When Cu2Al2TeS3 in C2 is calculated with r²SCAN, the refractive index n for polarisation along θ = 71° from z, φ = 180° from x is 2.592, the refractive index nb (E ∥ b) is 2.595 and the refractive index n for polarisation along θ = 19° from z, φ = 0° from x is 2.605.

We ran r²SCAN on Ag2IF·H2O in P21 and found that its refractive index with the optical electric field parallel to the z axis is 1.891, its refractive index for polarisation parallel to the a-axis is 2.223 and its refractive index nb (E ∥ b) is 2.269.

When AgAlS2 in P3m1 is calculated with r²SCAN, the no is 2.543 and the refractive index for polarisation parallel to the c-axis is 2.737. In the lab, AgAlS2 (chalcopyrite, I-42d) shows a refractive index of 2.3.

We ran r²SCAN on Lu4Zr3O12 in P1 and found that its refractive index n for polarisation along θ = 42° from z, φ = 69° from x is 2.052, its refractive index n for polarisation along θ = 81° from z, φ = 169° from x is 2.092 and its refractive index n for polarisation along θ = 49° from z, φ = −93° from x is 2.100.

We ran r²SCAN on ordered Hg0.5Zn0.5S in Pna21 and found that its refractive index for polarisation parallel to the a-axis is 2.576, its refractive index nb (E ∥ b) is 2.623 and its refractive index for polarisation parallel to the c-axis is 2.635.

We ran r2SCAN and r2SCAN+rVV10 on SrCaSeS in R3m and found that its no is 2.169 and its refractive index for polarisation parallel to the c-axis is 2.167.

When As2Se2S in R3m is calculated with r2SCAN and r2SCAN+rVV10, the no is 5.515 and the refractive index for polarisation parallel to the c-axis is 3.592. Experimentally, As2Se2S (amorphous) has a refractive index of 2.7 (at 1550 nm).

We ran r²SCAN on tetragonal AgInS2 and found that its no is 2.578 and its refractive index for polarisation parallel to the c-axis is 2.571. As measured, it has a refractive index of 2.5 (chalcopyrite).

We ran r²SCAN on TeSe4 in Cc and found that its refractive index n for polarisation along θ = 62° from z, φ = 0° from x is 2.754, its refractive index nb (E ∥ b) is 3.199 and its refractive index for polarisation parallel to the c-axis is 3.841.

We ran r²SCAN on La3AgSiS7 in P63 and found that its no is 2.551 and its refractive index for polarisation parallel to the c-axis is 2.539.

We ran r²SCAN on ZnO in P63mc and found that its no is 2.113 and its refractive index for polarisation parallel to the c-axis is 2.116. Experiment gives ZnO (zincite, P63mc) a refractive index of 2.013 (at 589 nm, in the basal plane) and a refractive index of 2.029 (at 589 nm, along c).

We ran r²SCAN on K3VO2(SO4)2 in P21 and found that its refractive index n for polarisation along θ = 11° from z, φ = 0° from x is 1.515, its refractive index nb (E ∥ b) is 1.516 and its refractive index n for polarisation along θ = 79° from z, φ = 180° from x is 1.554.

When minyulite (KAl2(PO4)2F·4H2O) is calculated with r²SCAN, the refractive index for polarisation parallel to the a-axis is 1.541, the refractive index nb (E ∥ b) is 1.545 and the refractive index for polarisation parallel to the c-axis is 1.533. In the lab, KAl2(PO4)2F·4H2O (Pba2) shows a refractive index of 1.533 (orthorhombic, at 589 nm, greatest principal value) and a refractive index of 1.53 (orthorhombic, at 589 nm, middle principal value).

We ran r2SCAN and r2SCAN+rVV10 on In3AsTeSe2 in Cm and found that its refractive index n for polarisation along θ = 26° from z, φ = 180° from x is 2.862, its refractive index n for polarisation along θ = 64° from z, φ = 0° from x is 2.890 and its refractive index nb (E ∥ b) is 2.942.

We ran r2SCAN and r2SCAN+rVV10 on Cs2S3 in Cmc21 and found that its refractive index for polarisation parallel to the a-axis is 2.053, its refractive index nb (E ∥ b) is 1.840 and its refractive index for polarisation parallel to the c-axis is 1.869.

We ran r²SCAN on Ba3SrMo4O16 in P1 and found that its refractive index n for polarisation along θ = 68° from z, φ = 86° from x is 1.840, its refractive index n for polarisation along θ = 86° from z, φ = −6° from x is 1.845 and its refractive index n for polarisation along θ = 23° from z, φ = −105° from x is 1.845.

When 3R-MoTe2 in R3m is calculated with r2SCAN and r2SCAN+rVV10, the no is 4.341 and the refractive index for polarisation parallel to the c-axis is 2.933. Measurements on MoTe2 (2H, P63/mmc) find a refractive index of 4.84 (at 1550 nm, in the basal plane, spectroscopic ellipsometry) and a refractive index of 3.3 (at 1550 nm, along c, spectroscopic ellipsometry).

We ran r²SCAN on chalcopyrite BeSnN2 and found that its no is 2.489 and its refractive index for polarisation parallel to the c-axis is 2.444.

We ran r²SCAN on BaSrSnSe4 in Ama2 and found that its refractive index for polarisation parallel to the a-axis is 2.326, its refractive index nb (E ∥ b) is 2.292 and its refractive index for polarisation parallel to the c-axis is 2.371.

We ran r²SCAN on Cu4TiSe4 in I-42m and found that its no is 3.116 and its refractive index for polarisation parallel to the c-axis is 3.151.

We ran r²SCAN on YTa(PO4)2(SO4) in Cc and found that its refractive index n for polarisation along θ = 9° from z, φ = 180° from x is 1.650, its refractive index nb (E ∥ b) is 1.661 and its refractive index n for polarisation along θ = 81° from z, φ = 0° from x is 1.674.

When Zn2InTaN4 in Pmn21 is calculated with r²SCAN, the refractive index for polarisation parallel to the a-axis is 2.483, the refractive index nb (E ∥ b) is 2.429 and the refractive index for polarisation parallel to the c-axis is 2.527.

When Zn2BeO3 in Imm2 is calculated with r²SCAN, the refractive index for polarisation parallel to the a-axis is 1.930, the refractive index nb (E ∥ b) is 1.944 and the refractive index for polarisation parallel to the c-axis is 1.949.

When Rb5Li6B11O22 in C2 is calculated with r²SCAN, the refractive index nb (E ∥ b) is 1.526, the refractive index n for polarisation along θ = 56° from z, φ = 180° from x is 1.536 and the refractive index n for polarisation along θ = 34° from z, φ = 0° from x is 1.559.

When LaBiF6 in Amm2 is calculated with r²SCAN, the refractive index for polarisation parallel to the a-axis is 1.751, the refractive index nb (E ∥ b) is 1.778 and the refractive index for polarisation parallel to the c-axis is 1.703.

We ran r²SCAN on K4ZnBi2 in C2221 and found that its refractive index for polarisation parallel to the a-axis is 2.347, its refractive index nb (E ∥ b) is 2.293 and its refractive index for polarisation parallel to the c-axis is 2.922.

We ran r2SCAN and r2SCAN+rVV10 on ZnInGaTeSe3 in P1 and found that its refractive index n for polarisation along θ = 58° from z, φ = 32° from x is 2.673, its refractive index n for polarisation along θ = 80° from z, φ = 128° from x is 2.692 and its refractive index n for polarisation along θ = 34° from z, φ = −126° from x is 2.720.

We ran r²SCAN on YInSe2 in R3m and found that its no is 2.877 and its refractive index for polarisation parallel to the c-axis is 3.150.

We ran r²SCAN on ordered MgTe0.75S0.25 in Pmn21 and found that its refractive index for polarisation parallel to the a-axis is 2.173, its refractive index nb (E ∥ b) is 2.178 and its refractive index for polarisation parallel to the c-axis is 2.203.

We ran r²SCAN on AgInGeS4 in I-4 and found that its no is 2.399 and its refractive index for polarisation parallel to the c-axis is 2.398.

When Cu2CdSiSeS3 in Cm is calculated with r²SCAN, the refractive index nb (E ∥ b) is 2.656, the refractive index n for polarisation along θ = 35° from z, φ = 180° from x is 2.667 and the refractive index n for polarisation along θ = 55° from z, φ = 0° from x is 2.705.

We ran r²SCAN on SrNbO2N in Ima2 and found that its refractive index for polarisation parallel to the a-axis is 3.404, its refractive index nb (E ∥ b) is 2.720 and its refractive index for polarisation parallel to the c-axis is 2.368.